DFT results

As measured, CoSi2 (Fm-3m) has a volume of 12.87 Å³/atom (diffraction).
Q: What does OFR2 give for CaF2-type CoSi$_2$?
A: The average volume per atom is 12.5 Å3/atom.

Q: What does HSEsol give for CaHf$_2$GeO$_7$ (Cmcm)?
A: The average volume per atom is 11.1 Å3/atom.